Formula; Symmetry; Case; Functional; Remark; Result; experiment
ordered WGe0.5Si1.5; P4/mmm; -; r2SCAN; -; "unit-cell parameter a 4.584 angstrom; lattice parameter c 7.894 angstrom; ρ 10.50 g/cm3; avg. NN distance rNN 2.598 angstrom"; -
TiCrSn2O8; Immm; -; PBEsol+DMFT; -; "largest screened d-shell local moment in the paramagnetic phase 2.003 μB; largest unscreened (instantaneous) d-shell local moment 2.327 μB"; -
Cl4 Cs2 In1 Tl1; P2/m; -; PET-OMat-S (machine-learned potential); without LO-TO splitting; highest phonon wavenumber at q = 0 (without LO–TO splitting) 137 cm⁻¹; -
ordered HgS0.75Te0.25; R3m; -; LDA; -; calculated bandgap energy 0.0 eV; -
Co2 Fe3; C2/m; (001) plane strained biaxially by -2.4%; r2SCAN; -; average volume per atom 11 Å³ per atom; -
C4 Mo1 Si2 W1; P3m1; +2% strain applied along the [0001] axis; PBEsol; -; average volume per atom 11 Å³ per atom; -
Ga1 In3 N5 Y1; R3m; -; HSE06; -; calculated bandgap energy 1.2 eV; -
BeZnSe2; P3m1; -; WC; -; calculated Eg^dir 2.143 eV; -
S2 Se1 Te1 Ti2; P3m1; -; rVV10; -; average volume per atom 22 Å³ per atom; -
H4 Pt1 Sr2; I4/mmm; +2% (001) biaxial strain, out-of-plane dimension fixed; HSE06; -; lowest q = 0 optical phonon frequency ν_opt (minus sign if imaginary) 74.42 cm⁻¹; -
Ir1 Mo2 Ni1; P4/mmm; -; rMS-RPBEl; -; average volume per atom 14 Å³ per atom; -
Al1 Pt1 Zr1; P-62m; -; SevenNet-0 (machine-learned potential); without LO-TO splitting; highest phonon wavenumber at q = 0 (without LO–TO splitting) 276 cm⁻¹; -
Heusler MnCo2Ge; -; +1.6% strain applied along the [111] axis; PBEsol; -; magnetization M 1.3 Bohr magnetons per atom; MnCo2Ge (Fm-3m): net moment = 1.25 μB/atom (at 5 K, by SQUID magnetometry, on a polycrystal)
Cs3AuC4N4; R3c; -; PBEsol; -; "C33 23.74 GPa; C44 3.29 GPa; polycrystalline Poisson's ratio ν (Hill average) 0.381; polycrystalline longitudinal sound velocity 1.976 km s⁻¹; polycrystalline transverse sound velocity 0.866 km s⁻¹; Debye temperature from elastic constants 99.83 K"; -
Fe1 La1 Mn1 Pb2; I-4m2; -; MS1; not the ground state; "density of states within about 0.2 eV of the Fermi energy 0.639 states/eV per atom; DOS spin polarization near EF -40.92 %; largest on-site spin moment 3.996 μB"; -
Ga1 O4 V1; Cmcm; -; PET-OMAD-S (machine-learned potential); -; K0 99 GPa; -
C1 La1 Mo2 Si2; P4/mmm; -; vdW-DF3-opt2; -; E_form -0.5 eV atom⁻¹; -
cubic YOF; F-43m; -; PET-OMat-S (machine-learned potential); without LO-TO splitting; highest phonon wavenumber at q = 0 (without LO–TO splitting) 412 cm⁻¹; -
Hf1 Mg1 Zn1; P4/nmm; -; PBEsol; -; E_form -0.1 eV atom⁻¹; -
In2GaBP4; Pmm2; -; PBEsol; without LO-TO splitting; highest phonon wavenumber at q = 0 (without LO–TO splitting) 619 cm⁻¹; -
La2 Sn1 Te1; R-3m; -; HSE06; -; E_form -1.4 eV atom⁻¹; -
Cl4 F2 Rb2 Sn1; C2/m; -; HSE06; -; calculated Eg^dir 4.953 eV; -
F6 Sn1 Sr1; Fm-3m; -; PET-MAD-S 1.6 (machine-learned potential); without LO-TO splitting; highest phonon wavenumber at q = 0 (without LO–TO splitting) 621 cm⁻¹; -
Ag1 Ca1 Ga1 Te3; Cm; -; HSE06; doubtful: it includes the strain energy of another functional's geometry; E_form -0.7 eV atom⁻¹; -